First-principles data

* Cs5AgBr4 [I4/mmm, #139], K atom occupying a Cs lattice site (K_Cs) (next to 6 Br), 10% K doping: hybrid DFT (HSE06) computed widest gap near the Fermi level 1.997 eV, computed gap between filled and empty levels 1.997 eV
* TaNbV2O10 [P1, #1]: hybrid DFT (HSE06) computed widest gap near the Fermi level 3.344 eV, computed gap between filled and empty levels 3.344 eV
* Hf3N4 [C2/m], Zr substituting for Hf (site 2 of 2), 1 in 12: TPSSh computed widest gap near the Fermi level 1.633 eV, computed gap between filled and empty levels 1.633 eV [lab value: undoped Hf3N4 (I-43d): band gap = 2.05 eV (soft X-ray absorption and emission spectroscopy)]
* SiTe [Cmc21]: DD-RSH-CAM computed widest gap near the Fermi level 1.045 eV, computed gap between filled and empty levels 1.045 eV [lab value: SiTe (amorphous): optical gap = 1.24 eV (mobility edge to mobility edge transition, pump-probe reflectivity)]
* Sc3In2GaN6 [P-3m1, #164], neutral N vacancy (V_N) (next to 6 Sc), supercell of 36 atoms: hybrid DFT (HSE06) (remark: doubtful) computed widest gap near the Fermi level 0.820 eV
* YAgTe2O8 [I-4, #82]: DFT (r2SCAN) computed widest gap near the Fermi level 0.903 eV, computed gap between filled and empty levels 0.903 eV
* Ga4AlSb5 [I-4], neutral Al-on-Sb antisite (next to 4 Ga), 30-atom cell: hybrid DFT (HSE06) computed widest gap near the Fermi level 0.892 eV, computed gap between filled and empty levels 0.000 eV [lab value: Al0.2Ga0.8Sb (alloy, F-43m): band gap = 0.94 eV (300 K, cast ingot, p-type 8.6e17 to 2.8e18 cm-3, optical)]
* MgZnO2 [P4/nmm, #129], Cu atom occupying a Zn lattice site (Cu_Zn), sublattice concentration 1/8: hybrid DFT (HSE06) (remark: doubtful) computed widest gap near the Fermi level 3.164 eV [lab value: Mg0.5Zn0.5O (alloy): band gap = 4.5 eV (film)]
* stibnite Sb2S3 [Pnma], Ni substituting for Sb (5-fold site), 1 in 16: DD-r2SCANH computed widest gap near the Fermi level 0.601 eV, computed gap between filled and empty levels 0.601 eV, net spin moment of the cell 1 μB, largest spin moment on one atom 0.802 μB [lab value: undoped Sb2S3 (orthorhombic, Pnma): band gap = 1.72 eV (298 K, direct)]
* BiTeO4 [P1, #1], As atom occupying a Bi lattice site (As_Bi) (site 3 of 3), sublattice concentration 1/8: hybrid DFT (HSE06) computed widest gap near the Fermi level 3.646 eV, computed gap between filled and empty levels 3.646 eV
* PtGeTe [P2_13, #198]: HSE12s computed widest gap near the Fermi level 0.427 eV, computed gap between filled and empty levels 0.427 eV
* In3GaSe3S [R3m, #160], neutral Se vacancy (V_Se) (site 1 of 3), supercell of 32 atoms: r2SCANh computed widest gap near the Fermi level 1.003 eV, computed gap between filled and empty levels 1.003 eV
* Pb3Ga3Ge2SbO14 [P321, #150]: r2SCAN+rVV10 computed widest gap near the Fermi level 3.016 eV, computed gap between filled and empty levels 3.016 eV
* Sb2Se2Te [R-3m]: SOGGA computed widest gap near the Fermi level 0.388 eV, computed gap between filled and empty levels 0.388 eV
* Mo2SeTe3 [P1, #1], P atom occupying a Se lattice site (P_Se) (site 1 of 2), sublattice concentration 1/4: r2SCAN+rVV10 computed widest gap near the Fermi level 0.251 eV, computed gap between filled and empty levels 0.000 eV
* Ag3AsS4 [Pmn2_1, #31]: SCAN computed widest gap near the Fermi level 0.860 eV, computed gap between filled and empty levels 0.740 eV
* Ga4BAs3Sb2 [Cm, #8], Ge atom occupying a Sb lattice site (Ge_Sb) (next to 2 B and 2 Ga), sublattice concentration 1/10: SCAN+rVV10 computed widest gap near the Fermi level 0.387 eV, computed gap between filled and empty levels 0.000 eV
* MgNiP2O7 [C2, #5], neutral O vacancy (V_O) (site 3 of 4), supercell of 33 atoms: DFT (r2SCAN) computed widest gap near the Fermi level 2.079 eV
* RhTeBr, O atom occupying a Br lattice site (O_Br) in a sheet, sublattice concentration 1/12: DFT (PBEsol) (remark: doubtful) computed widest gap near the Fermi level 0.546 eV
* ScF3 [Pm-3m]: DFT-LDA computed widest gap near the Fermi level 6.033 eV, computed gap between filled and empty levels 6.033 eV
* Cd2Zn2SeTe3 [P-4m2, #115], Br atom occupying a Te lattice site (Br_Te) (next to 4 Cd), sublattice concentration 1/12: hybrid DFT (HSE06) computed widest gap near the Fermi level 1.391 eV, computed gap between filled and empty levels 0.000 eV
* tetragonal CsAgCl2: hybrid DFT (HSE06) computed widest gap near the Fermi level 3.570 eV, computed gap between filled and empty levels 3.570 eV [lab value: CsAgCl2 (Cmcm): optical gap = 4.38 eV (powder, indirect, microcrystals grown with NaCl additive (Na/Ag = 0.5), Tauc plot)]
* Al7As4Sb3 [Cm, #8], neutral Sb antisite on the As site (Sb_As) (site 1 of 4), supercell of 28 atoms: hybrid DFT (HSE06) computed widest gap near the Fermi level 1.424 eV, computed gap between filled and empty levels 1.424 eV [lab value: Al7As4Sb3 (alloy, F-43m): band gap = 1.64 eV (film, photocurrent spectrum)]
* CdZn3Sn2O8 [R-3m, #166]: HSEsol computed widest gap near the Fermi level 1.900 eV, computed gap between filled and empty levels 1.900 eV